## ordered In₀.₆₂₅Al₀.₃₇₅N in P3m1, no. 156, -0.8% biaxial strain parallel to (0001)
PET-OMat-S (machine-learned potential) results
volume per atom: 13.8 Å3/atom

## AlZnPS in R3m, no. 160
DFT (LDA) results
computed electronic band gap: 1.95 eV

## ordered KCl₀.₆Br₀.₄ in R3̄m, no. 166
PET-OMAD-S (machine-learned potential) results
volume per atom: 32.2 Å3/atom

## Sn₃S₂Se₄ in P3m1, no. 156
PBE+D3 results
computed minimum direct band gap: 1.011 eV

## Ga₄CoTh in Cmcm, no. 63, -1.5% axial strain in the [001] direction
DFT (PBEsol) results
E_strained − E_unstrained: 1.296 meV atom⁻¹
uniaxial stress σ (positive in tension): -1.728 GPa

## Pb₃Tl in Fm3̄m, no. 225
DFT (PBEsol) results
density of electronic states g(E) within roughly 0.2 eV on either side of the Fermi level: 0.608 states/eV per atom

## hcp ruthenium metal, -1.2% biaxial strain parallel to (112̄0)
WC results
min. optical phonon freq. at Γ (imag. as negative): 211.8 cm-1

## rock-salt zirconium mononitride, +1.5% biaxial strain parallel to (001)
DFT (PBE) results
volume per atom: 12.4 Å3/atom
expt.: unstrained ZrN (Fm-3m): volume 11.99 Å³/atom (diffraction)

## Ge₃C in C2/m, no. 12, +1% biaxial strain parallel to (010)
DFT (LDA) results
density of electronic states g(E) within roughly 0.2 eV on either side of the Fermi level: 0.059 states/eV per atom

## tripotassium arsenide in Fm3̄m, no. 225, +2% biaxial strain parallel to (110)
PET-OMat-S (machine-learned potential) results
E_strained − E_unstrained: 2.348 meV atom⁻¹
⟨σ∥⟩ (tension positive): 0.522 GPa

## MgCdPb2O4 in Pm, +1.8% shear strain between [001] and [010]
DFT (PBE) results
electron effective mass m*: 0.60 m_e

## NiCo₂Fe₃ in P4/mmm, no. 123, -3.6% biaxial strain parallel to (001)
AM05 results
density of electronic states g(E) within roughly 0.2 eV on either side of the Fermi level: 1.034 states/eV per atom
spin polarization near the Fermi level: -75.46 %
largest atomic spin magnetic moment: 2.668 μB
E_strained − E_unstrained: 2.465 meV atom⁻¹
⟨σ∥⟩ (tension positive): 0.743 GPa

## Ga₂MoSc in Pmm2, no. 25, +1% biaxial strain parallel to (001)
DFT (PBEsol) results
density of electronic states g(E) within roughly 0.2 eV on either side of the Fermi level: 0.700 states/eV per atom
mean Fermi velocity ⟨vF⟩: 3.141 10⁵ m/s
E_strained − E_unstrained: 2.133 meV atom⁻¹
⟨σ∥⟩ (tension positive): 2.172 GPa

## Sn2Bi2Te5 in Cm
DFT (PBE) results
remark: doubtful: it includes the strain energy of another functional's geometry
enthalpy of formation: -0.20 eV atom⁻¹

## cassiterite (stannic oxide)
DFT (PBEsol) results
volume per atom: 12.1 Å3/atom
expt.: volume 11.92 Å³/atom (diffraction)

## fluorite titania in Fm3̄m, no. 225
PBEsol0 results
computed minimum direct band gap: 3.857 eV
expt.: TiO2 (anatase, I41/amd): smallest direct gap 3.5 eV

## MoPt2-type Ni₂V, -2% axial strain in the [100] direction
WC results
density of electronic states g(E) within roughly 0.2 eV on either side of the Fermi level: 0.824 states/eV per atom
mean Fermi velocity ⟨vF⟩: 3.669 10⁵ m/s

## HfSiC₂ in P3m1, no. 156
DFT (PBE) results
enthalpy of formation: -0.12 eV atom⁻¹

## zinc-blende cadmium(II) sulfide, +1.5% biaxial strain in (111), no Poisson relaxation
DFT (PBE) results
remark: doubtful
static dielectric constant κ: 10.9
expt.: unstrained CdS (P63mc): static permittivity 9.02 (single crystal, 300 K, component for shear acoustic mode)

## copper(I) aluminate in R3̄m, no. 166, using the CuRhO₂ cell parameters
DFT (PBE) results
computed electronic band gap: 1.57 eV

## Ga₃InAl₂N₆ in P31m, no. 157
DFT (PBEsol) results
computed electronic band gap: 2.09 eV

## AlW in P4/mmm, no. 123
PET-OMat-S (machine-learned potential) results
remark: doubtful: the cell is unstable against strain in DFT
single-crystal elastic constant C11: 393.2 GPa
single-crystal elastic constant C12: 78.13 GPa
single-crystal elastic constant C13: 120.7 GPa
single-crystal elastic constant C33: 276.0 GPa
single-crystal elastic constant C44: 69.61 GPa

## cubic WLiO₃ in Pm3̄m, no. 221
DFT (PBE) results
volume per atom: 11.6 Å3/atom

## ordered Sn₀.₁₂₅Si₀.₃₇₅Ge₀.₅ in P4̄3m, no. 215, -1% biaxial strain parallel to (001)
MACE-MPA-0 (machine-learned potential) results
volume per atom: 23.0 Å3/atom